DFT results

| Compound | Space group | experimental value | Theory | Result |
|---|---|---|---|---|
| CsUWO₆ | Imma, no. 74 | - | r2SCAN+U | effective mass of electrons 1.00 mₑ |
| Sc₂AsS | R3̄m, no. 166 | - | DFT (r2SCAN) | reflectance at 450 nm 30 %; reflectance at 550 nm 28 %; reflectance at 633 nm 25 %; reflectance at 650 nm 24 % |
| Mn₂FeO₄ | C2/m, no. 12 | Mn2FeO4 (alloy, I41/amd): ordered moment = 4.65 μB (for Mn, 10 K, neutron powder diffraction) | hybrid DFT (HSE06) | maximum absolute local magnetic moment on Mn (atomic-sphere integration) 4.08 μ_B; maximum absolute local magnetic moment on Fe (atomic-sphere integration) 3.77 μ_B; maximum absolute local magnetic moment on O (atomic-sphere integration) 0.11 μ_B |
| RbBeInF₆ | P2₁/m, no. 11 | - | DFT (r2SCAN) | electron DOS effective mass 0.73 mₑ; NC (300 K) 1.6e+19 per cm³; CB1–CB2 separation 2.05 eV; effective mass of holes 14 mₑ; DOS effective mass m*_DOS (holes) 13 mₑ; NV (300 K) 1.2e+21 per cm³ |
| TiAsS4 | P2/m | - | r2SCAN+rVV10 | elastic constant C11 159 GPa; elastic constant C12 42.0 GPa; elastic constant C13 13.2 GPa; elastic constant C22 130 GPa; elastic constant C23 8.4 GPa; elastic constant C33 32.4 GPa |
| Zr₃Pd₄Ge₄ | Immm, no. 71 | - | DFT (r2SCAN) | partial DOS of Zr 4d states at EF per eV and Zr atom 0.35; partial DOS of Pd 4d states at EF per eV and Pd atom 0.16; partial DOS of Ge 4s states at EF per eV and Ge atom 0.013; partial DOS of Ge 4p states at EF per eV and Ge atom 0.15 |
| Y₃Cu₂Si₃ | Cmcm, no. 63 | - | DFT (r2SCAN) | ε1 at 633 nm 1.9; imaginary part of the dielectric constant at a wavelength of 633 nm 16 |
| Ca₂Rh₃Ir | R3̄m, no. 166 | - | DFT (r2SCAN) | magnetization 0.081 T; spin polarisation at the Fermi level -15 % |
| ScZrCo₂ | Fm3̄m, no. 225 | - | r2SCAN + SOC | Sc orbital magnetic moment (spin quantization axis along a) -0.009 μ_B; Zr orbital magnetic moment (spin quantization axis along a) -0.006 μ_B; Co orbital magnetic moment (spin quantization axis along a) 0.042 μ_B |
| HfNbMn₄ | F4̄3m, no. 216 | - | DFT (r2SCAN) | electric field gradient (EFG) Vzz at hafnium nuclei -3.11 ×10²¹ V/m²; η of the EFG at Hf 0.73; absolute value of the nuclear quadrupole coupling constant of hafnium 254 MHz; highest Hf NQR frequency 51.3 MHz; electric field gradient (EFG) Vzz at niobium nuclei -4.53 ×10²¹ V/m²; η of the EFG at Nb 0.68 |
| C14H12Co3N2O12 | P-1 | - | r2SCAN+rVV10 | B0 43 GPa |
| Li₄Ca(BO₃)₂ | Pnnm, no. 58 | - | DFT (r2SCAN) | hole mass along the b-axis 7.2 mₑ; hole effective mass along a 18 mₑ; hole effective mass along the c axis 41 mₑ |